According to RPBE+U, HfVO4 [I-4m2] has an average DOS within approximately ±0.2 eV of the Fermi level of 0.575 states/eV per atom, a spin polarization P close to the Fermi level of 100 % and a largest single-site spin moment (m_max) of 1.187 Bohr magnetons.
According to DFT-PBEsol, Au4 Cr1 [I4/m, no. 87] has an average DOS within approximately ±0.2 eV of the Fermi level of 0.502 states/eV per atom, a spin polarization P close to the Fermi level of 28.49 % and a largest single-site spin moment (m_max) of 3.537 Bohr magnetons. Experiment gives Au4 Cr1 (I4/m) an ordered moment of 3.2 μB (Au4X structure, for Cr, literature magnetic measurement).
According to DFT-PBE, Ag1 Al1 [R-3m, no. 166] has an average DOS within approximately ±0.2 eV of the Fermi level of 0.329 states/eV per atom.
At the DFT-PBE level, Ta3Ge4Si2 [C222] (+1% uniaxial strain along [001]) shows an average DOS within approximately ±0.2 eV of the Fermi level of 0.378 states/eV per atom.
At the rev-vdW-DF2 level, ZrTaNb2N4 [P-6m2] (-1.5% uniaxial strain along [0001]) shows an average DOS within approximately ±0.2 eV of the Fermi level of 0.238 states/eV per atom, an E_strain of 4.440 meV atom⁻¹ and a uniaxial stress (tension positive) of -8.421 GPa.
According to PBE+rVV10L, B3 N4 Sb1 [Pmm2, no. 25] has an average DOS within approximately ±0.2 eV of the Fermi level of 0.240 states/eV per atom.
According to DFT-PBE, PtSi (platinum monosilicide) [Pmmn, no. 59] (8 GPa) has an average DOS within approximately ±0.2 eV of the Fermi level of 0.126 states/eV per atom.
According to r2SCAN+rVV10, Al3 Pt1 Ru4 Ti2 [R3m, no. 160] (uniaxially strained by +1.5% along [0001]) has an average DOS within approximately ±0.2 eV of the Fermi level of 0.332 states/eV per atom, an E_strain of 2.729 meV atom⁻¹ and a uniaxial stress (tension positive) of 4.287 GPa.
According to PBE+D3(BJ), ordered ZrS1.5Te0.5 [P3m1, no. 156] has an average DOS within approximately ±0.2 eV of the Fermi level of 0.499 states/eV per atom.
According to DFT (LDA), N2 Nb1 Ti1 [Pmm2, no. 25] (constrained to the TiWN2 lattice) has an average DOS within approximately ±0.2 eV of the Fermi level of 0.579 states/eV per atom and an average Fermi velocity of 2.991 10⁵ m/s.
At the DFT (r2SCAN) level, Ta2WMo2 [I4mm] (-0.75% biaxial strain in the (001) plane) shows an average DOS within approximately ±0.2 eV of the Fermi level of 0.480 states/eV per atom.
At the DFT (LDA) level, LaCoAl2 [Cmmm] (+3% biaxial strain in the (001) plane) shows an average DOS within approximately ±0.2 eV of the Fermi level of 0.902 states/eV per atom.
At the RPBE level, Ta1 Ti1 [Cmmm, no. 65] shows an average DOS within approximately ±0.2 eV of the Fermi level of 1.701 states/eV per atom and an average Fermi velocity of 3.656 10⁵ m/s.
According to DFT-PBE, beta-NiGa has an average DOS within approximately ±0.2 eV of the Fermi level of 0.449 states/eV per atom and an average Fermi velocity of 6.794 10⁵ m/s.
According to DFT (LDA), Ge2 Te5 Ti2 [P-3m1, no. 164] (+3% uniaxial deformation along [11-20], cell otherwise fixed) has an average DOS within approximately ±0.2 eV of the Fermi level of 0.764 states/eV per atom.
At the MS2 level, ZnTe (zinc telluride) [P63/mmc, no. 194] (constrained to the MnTe lattice) shows an average DOS within approximately ±0.2 eV of the Fermi level of 0.288 states/eV per atom and an average Fermi velocity of 4.615 10⁵ m/s.
At the DFT-PBE level, CuAu-type LiBi (1 GPa) (remark: doubtful) shows an average DOS within approximately ±0.2 eV of the Fermi level of 0.314 states/eV per atom.
At the DFT (LDA) level, Sb1 Se4 V1 [P-6m2, no. 187] shows an average DOS within approximately ±0.2 eV of the Fermi level of 0.466 states/eV per atom, a spin polarization P close to the Fermi level of -27.61 % and a largest single-site spin moment (m_max) of 1.127 Bohr magnetons.
According to DFT-PBE, Cr1 N2 W1 [P3m1, no. 156] (constrained to the WMoN2 lattice) has an average DOS within approximately ±0.2 eV of the Fermi level of 0.290 states/eV per atom, a spin polarization P close to the Fermi level of 26.27 % and a largest single-site spin moment (m_max) of 1.615 Bohr magnetons.
According to DFT-PBE, Ga3 Nb1 [I4/mmm, no. 139] has an average DOS within approximately ±0.2 eV of the Fermi level of 0.165 states/eV per atom and an average Fermi velocity of 3.358 10⁵ m/s.
At the DFT-PBE level, In1 S3 Zr2 [P-3m1, no. 164] ((10-10) in-plane biaxial strain of -0.8%) shows an average DOS within approximately ±0.2 eV of the Fermi level of 0.472 states/eV per atom, an E_strain of 0.755 meV atom⁻¹ and an average of the two in-plane principal stresses (tension taken as positive) of -0.671 GPa.
According to DFT (LDA), Ta3NbC4 [C2/m] (+0.8% uniaxial strain along [010]) has an average DOS within approximately ±0.2 eV of the Fermi level of 0.345 states/eV per atom.
According to DFT (LDA), hcp lanthanum metal ((0001) in-plane biaxial strain of -0.8%) has an average DOS within approximately ±0.2 eV of the Fermi level of 1.756 states/eV per atom, an average Fermi velocity of 3.884 10⁵ m/s, an E_strain of 0.679 meV atom⁻¹ and an average of the two in-plane principal stresses (tension taken as positive) of -0.435 GPa.
According to DFT (r2SCAN), Ir3 Pd1 [Pm-3m, no. 221] has an average DOS within approximately ±0.2 eV of the Fermi level of 1.573 states/eV per atom, an average Fermi velocity of 3.735 10⁵ m/s, a shear modulus (VRH average) of 149.7 GPa, a modulus of elasticity (Hill average) of 389.4 GPa, a C11 of 480.0 GPa and a C12 of 247.4 GPa.
At the DFT-PBEsol level, Hg1 O4 Pb2 Pd1 [P4/mmm, no. 123] (constrained to the Ba2PdHgO4 lattice) (remark: doubtful) shows an average DOS within approximately ±0.2 eV of the Fermi level of 0.222 states/eV per atom.
At the DFT-PBE level, Ge1 Sb1 Sc1 Se2 Te2 [I-4m2, no. 119] (uniaxially strained by -1.2% along [001]) (remark: doubtful) shows an average DOS within approximately ±0.2 eV of the Fermi level of 0.147 states/eV per atom.
At the rSCAN level, Li1 Si2 Y2 [P4/mbm, no. 127] shows an average DOS within approximately ±0.2 eV of the Fermi level of 0.579 states/eV per atom.
According to WC, L12 TaIr3 ((001) in-plane biaxial strain of +0.75%) has an average DOS within approximately ±0.2 eV of the Fermi level of 0.373 states/eV per atom and an average Fermi velocity of 6.007 10⁵ m/s.
At the DFT-PBEsol level, C1 Cr2 N1 [P4/mmm, no. 123] (8 GPa) shows an average DOS within approximately ±0.2 eV of the Fermi level of 0.801 states/eV per atom, an average Fermi velocity of 2.572 10⁵ m/s, a spin polarization P close to the Fermi level of 30.16 % and a largest single-site spin moment (m_max) of 1.683 Bohr magnetons.
According to DFT-PBEsol, Au1 In2 Sb1 [F-43m, no. 216] (constrained to the Li2AuSb lattice) has an average DOS within approximately ±0.2 eV of the Fermi level of 0.434 states/eV per atom and an average Fermi velocity of 9.308 10⁵ m/s.
At the DFT-PBE level, NaFeF3 (sodium iron trifluoride) [Cmcm, no. 63] (ferromagnetic order) shows an average DOS within approximately ±0.2 eV of the Fermi level of 0.481 states/eV per atom, a spin polarization P close to the Fermi level of -100 % and a largest single-site spin moment (m_max) of 3.495 Bohr magnetons. In the lab, NaFeF3 (Pnma) shows an ordered moment of 4.242 μB (for Fe, powder neutron diffraction).
According to DFT (LDA), antiperovskite ZnCNi3 has an average DOS within approximately ±0.2 eV of the Fermi level of 0.799 states/eV per atom, a shear modulus (VRH average) of 70.30 GPa, a modulus of elasticity (Hill average) of 192.5 GPa, a C11 of 438.3 GPa, a C12 of 148.9 GPa and a C44 of 41.36 GPa.